According to r2SCAN, PdNbTa (space group P4/nmm, tetragonal) (under biaxial strain of -4.5% in the (001) plane) has a lattice constant a of 3.143 Å, a lattice constant c of 9.949 Å, a density of 12.85 g/cm³, a mean distance to the nearest neighbour of 2.711 Å, a shortest distance from Nb to its first shell of neighbours of 2.778 Å and a longest distance from Nb to its first shell of neighbours of 3.437 Å.
At the PBEsol level, PuGe (space group Pnma, orthorhombic) (under biaxial strain of +1.5% in the (100) plane) shows a lattice constant a of 8.324 Å, a lattice constant b of 4.041 Å, a lattice constant c of 5.328 Å, a density of 11.74 g/cm³, a mean distance to the nearest neighbour of 2.797 Å and a shortest distance from Pu to its first shell of neighbours of 2.955 Å.
At the HSE06 level, β-FeSi2 (at a pressure of 2 GPa) shows a lattice constant a of 9.742 Å, a lattice constant b of 7.631 Å, a lattice constant c of 7.703 Å, a density of 5.197 g/cm³, a mean distance to the nearest neighbour of 2.289 Å and a shortest distance from Fe to its first shell of neighbours of 2.286 Å. Experiment gives FeSi2 (Cmce) a = 9.877, b = 7.8, c = 7.832 Å (300 K, neutron powder diffraction, on the paper's own axes). Experiment gives FeSi2 (Cmce) at ambient pressure a density of 4.74 g/cm³.
According to PBEsol, SnLi2Se2Te (space group Cmc21, orthorhombic) (at a pressure of 0.5 GPa) has a lattice constant a of 12.55 Å, a lattice constant b of 7.301 Å, a lattice constant c of 7.008 Å, a density of 4.327 g/cm³, a mean distance to the nearest neighbour of 2.547 Å and a mean distance from the Li site to its 4 nearest neighbours of 2.575 Å.
At the r2SCAN level, Zr3HfN4 (space group C2/m, monoclinic) ([100] axis strained uniaxially by +1.5%) shows a lattice constant a of 10.88 Å, a lattice constant b of 3.212 Å, a lattice constant c of 5.581 Å, a density of 8.787 g/cm³, a mean distance to the nearest neighbour of 2.261 Å and a shortest distance from N to its first shell of neighbours of 2.235 Å.
At the r2SCAN level, Ir7Nb5 (space group Pmm2, orthorhombic) (at a pressure of 4 GPa) shows a lattice constant a of 2.813 Å, a lattice constant b of 13.65 Å, a lattice constant c of 4.811 Å, a density of 16.27 g/cm³, a mean distance to the nearest neighbour of 2.738 Å and a shortest distance from Ir to its first shell of neighbours of 2.709 Å.
According to r2SCAN, AgMg2BaSi (space group I4mm, tetragonal) (under biaxial strain of +2% in the (001) plane) has a lattice constant a of 4.668 Å, a lattice constant c of 11.77 Å, a density of 4.167 g/cm³, a mean distance to the nearest neighbour of 2.876 Å, a shortest distance from Mg to its first shell of neighbours of 2.788 Å and a longest distance from Mg to its first shell of neighbours of 2.904 Å.
According to PBEsol, Bi2La (space group Cmmm, orthorhombic) has a lattice constant a of 4.703 Å, a lattice constant b of 16.85 Å, a lattice constant c of 4.678 Å, a density of 9.979 g/cm³ and a mean distance to the nearest neighbour of 3.327 Å.
According to r2SCAN, Hg7Se6Te (space group R3m, rhombohedral) (at a pressure of 1 GPa) has a lattice constant a of 4.390 Å, a lattice constant c of 75.28 Å, a density of 7.953 g/cm³, a mean distance to the nearest neighbour of 2.672 Å, a shortest distance from Se to its first shell of neighbours of 2.638 Å and a longest distance from Se to its first shell of neighbours of 2.680 Å.
At the r2SCAN level, Zn2Ni9Fe (space group P4/mmm, tetragonal) shows a lattice constant a of 3.530 Å, a lattice constant c of 10.56 Å, a density of 9.019 g/cm³, a mean distance to the nearest neighbour of 2.481 Å, a shortest distance from Zn to its first shell of neighbours of 2.495 Å and a longest distance from Zn to its first shell of neighbours of 2.517 Å.
According to r2SCAN, TaAgO3 (space group C2/m, monoclinic) (at a pressure of 6 GPa) has a lattice constant a of 10.07 Å, a lattice constant b of 3.787 Å, a lattice constant c of 6.775 Å, a density of 8.879 g/cm³, a mean distance to the nearest neighbour of 1.969 Å and a shortest distance from Ta to its first shell of neighbours of 1.826 Å. Experimentally, TaAgO3 (perovskite type) at ambient pressure has a density of 9.244 g/cm³ (X-ray cell volume).
At the r2SCAN level, In2Ta3 (space group R-3m, rhombohedral) (at a pressure of 2 GPa) shows a lattice constant a of 4.802 Å, a lattice constant c of 14.26 Å, a density of 13.51 g/cm³, a mean distance to the nearest neighbour of 2.773 Å and a mean distance from the Ta site to its 14 nearest neighbours of 3.105 Å.
According to r²SCAN+D3(BJ), C4Cl3CoO4Si (space group R3, rhombohedral) has a lattice constant a of 9.807 Å, a lattice constant c of 8.797 Å, a density of 2.076 g/cm³ and a mean distance to the nearest neighbour of 1.469 Å.
At the HSE06+D3 level, C2H8N2 (space group P21/c) (at 4 GPa) shows a lattice constant a of 4.656 Å, a lattice constant b of 4.785 Å, a lattice constant c of 6.659 Å, a density of 1.419 g/cm³, a mean distance to the nearest neighbour of 1.054 Å and a shortest distance from C to its first shell of neighbours of 1.090 Å. Experimentally, C2H8N2 (P21/c) has a = 5.065, b = 7.181, c = 5.508 Å (224 K, X-ray diffraction, on the paper's own axes).
According to r²SCAN+rVV10, FeBr3 (space group R-3, rhombohedral) (at a pressure of 0.5 GPa) has a lattice constant a of 6.375 Å, a lattice constant c of 17.99 Å, a density of 4.650 g/cm³, a mean distance to the nearest neighbour of 2.529 Å, a shortest distance from Fe to its first shell of neighbours of 2.529 Å and a longest distance from Fe to its first shell of neighbours of 2.533 Å. Measurements on FeBr3 (R-3) at ambient pressure find a = 6.4 Å. Measurements on FeBr3 (hexagonal, R-3) at ambient pressure find a density of 4.5 g/cm³.
At the HSE06 level, Ta2FeInO8 (space group Cm, monoclinic) shows a lattice constant a of 12.93 Å, a lattice constant b of 3.862 Å, a lattice constant c of 6.803 Å, a density of 6.765 g/cm³, a mean distance to the nearest neighbour of 1.924 Å and a β of the conventional cell of 107.3 °.
At the PBEsol level, Rh7Al (space group Fm-3m) shows a lattice constant a of 7.552 Å, a density of 11.53 g/cm³ and a mean distance to the nearest neighbour of 2.670 Å.
At the r2SCAN level, Ta2PbBaO6 (space group P4/mmm, tetragonal) (under biaxial strain of -1% in the (001) plane) shows a lattice constant a of 4.032 Å, a lattice constant c of 8.224 Å, a density of 9.965 g/cm³, a mean distance to the nearest neighbour of 2.191 Å, a shortest distance from Ta to its first shell of neighbours of 2.016 Å and a longest distance from Ta to its first shell of neighbours of 2.060 Å.
According to r2SCAN, La2Sb (space group I4/mmm, tetragonal) has a lattice constant a of 4.654 Å, a lattice constant c of 18.30 Å, a density of 6.696 g/cm³ and a mean distance to the nearest neighbour of 3.327 Å. Experiment gives it a = 4.626, c = 18.06 Å (powder, 298 K, X-ray diffraction) and a density of 6.87 g/cm³ (298 K, X-ray density).
According to r2SCAN, AuSi4Sb2 (space group C2/m, monoclinic) (under biaxial strain of -1% in the (001) plane) has a lattice constant a of 13.70 Å, a lattice constant b of 3.763 Å, a lattice constant c of 6.341 Å, a density of 6.118 g/cm³, a mean distance to the nearest neighbour of 2.494 Å and a shortest distance from Sb to its first shell of neighbours of 2.601 Å.
According to r2SCAN, BiCo2MgO6 (space group R3, rhombohedral) (under biaxial strain of -3% in the (0001) plane) has a lattice constant a of 5.024 Å, a lattice constant c of 13.46 Å, a density of 7.573 g/cm³, a mean distance to the nearest neighbour of 1.923 Å, a shortest distance from Mg to its first shell of neighbours of 2.038 Å and a longest distance from Mg to its first shell of neighbours of 2.097 Å.
According to PBEsol, PbCu2S2Te (space group Imm2, orthorhombic) (at a pressure of 1 GPa) has a lattice constant a of 3.882 Å, a lattice constant b of 13.41 Å, a lattice constant c of 5.188 Å, a density of 6.469 g/cm³, a mean distance to the nearest neighbour of 2.367 Å and a shortest distance from Cu to its first shell of neighbours of 2.191 Å.
According to HSE06, TaSrNO2 (space group Ima2, orthorhombic) (under biaxial strain of -1.5% in the (001) plane) has a lattice constant a of 5.625 Å, a lattice constant b of 5.651 Å, a lattice constant c of 8.050 Å, a density of 8.167 g/cm³, a mean distance to the nearest neighbour of 2.096 Å and a shortest distance from Sr to its first shell of neighbours of 2.554 Å.
According to r2SCAN, CF-type Al2CaO4 (under biaxial strain of -3% in the (001) plane) has a lattice constant a of 8.647 Å, a lattice constant b of 2.782 Å, a lattice constant c of 10.53 Å, a density of 4.146 g/cm³, a mean distance to the nearest neighbour of 1.953 Å and a shortest distance from O to its first shell of neighbours of 1.891 Å. Experiment gives Al2CaO4 (Pnma) a = 8.92, b = 2.871, c = 10.316 Å (powder, X-ray diffraction, on the paper's own axes). Experiment gives unstrained Al2CaO4 (P21/c) a density of 2.98 g/cm³.
At the r2SCAN level, RhKF6 (space group R-3, rhombohedral) (remark: doubtful) shows a lattice constant a of 7.370 Å and a lattice constant c of 7.200 Å. Measurements on it find a = 7.406, c = 7.271 Å (single crystal, 158 K, single-crystal XRD).
At the r²SCAN+D3(BJ) level, Mo2WS2Te4 (space group P3m1, trigonal) shows a lattice constant a of 3.392 Å, a lattice constant c of 21.04 Å, a density of 7.526 g/cm³, a mean distance to the nearest neighbour of 2.618 Å, a shortest distance from W to its first shell of neighbours of 2.462 Å and a longest distance from W to its first shell of neighbours of 2.464 Å.
At the HSE06+D3 level, CdI2-type SiS2 (at a pressure of 2 GPa) shows a lattice constant a of 3.238 Å, a lattice constant c of 5.663 Å, a density of 2.977 g/cm³, a mean distance to the nearest neighbour of 2.278 Å, a shortest distance from S to its first shell of neighbours of 2.278 Å and a longest distance from S to its first shell of neighbours of 2.278 Å. As measured, SiS2 (orthorhombic, Ibam) at ambient pressure has a density of 2.04 g/cm³.
At the r²SCAN+rVV10 level, SnSi4C (space group P3m1) (-2% biaxial strain in the (0001) plane) shows a lattice constant a of 3.336 Å, a lattice constant c of 21.80 Å, a density of 3.844 g/cm³, a mean distance to the nearest neighbour of 2.166 Å, a shortest distance from Sn to its first shell of neighbours of 2.338 Å and a longest distance from Sn to its first shell of neighbours of 2.651 Å.
At the r2SCAN level, B2 PdAl (space group Pm-3m) (-1% uniaxial strain along [111]) shows a lattice constant a of 3.047 Å, a density of 7.833 g/cm³, a mean distance to the nearest neighbour of 2.616 Å, a shortest distance from Al to its first shell of neighbours of 2.616 Å, a longest distance from Al to its first shell of neighbours of 2.646 Å and a mean transverse strain of 0.260 %. In experiments on unstrained PdAl (CsCl type, Pm-3m), a = 3.043 Å (high-temperature modification, X-ray diffraction). In experiments on unstrained PdAl (cubic, Pm-3m), the density is 7.812 g/cm³ (phase stable above 1128 K, X-ray).
At the r2SCAN level, Ta5W2 (space group C2/m) shows a lattice constant a of 10.33 Å, a lattice constant b of 3.257 Å, a lattice constant c of 7.312 Å, a density of 17.39 g/cm³, a mean distance to the nearest neighbour of 2.763 Å and a β of the conventional cell of 98.79 °.
At the PBEsol level, Al2Ga2InP5 (space group I-4m2, tetragonal) (under biaxial strain of -4.5% in the (001) plane) shows a lattice constant a of 3.738 Å, a lattice constant c of 28.93 Å, a density of 3.806 g/cm³, a mean distance to the nearest neighbour of 2.346 Å, a shortest distance from Al to its first shell of neighbours of 2.341 Å and a longest distance from Al to its first shell of neighbours of 2.343 Å.
At the r²SCAN+rVV10 level, SnZrHfTe6 (space group P3m1, trigonal) (under biaxial strain of +0.8% in the (11-20) plane) shows a lattice constant a of 4.049 Å, a lattice constant c of 20.50 Å, a density of 6.619 g/cm³, a mean distance to the nearest neighbour of 2.914 Å, a shortest distance from Zr to its first shell of neighbours of 2.915 Å and a longest distance from Zr to its first shell of neighbours of 2.925 Å.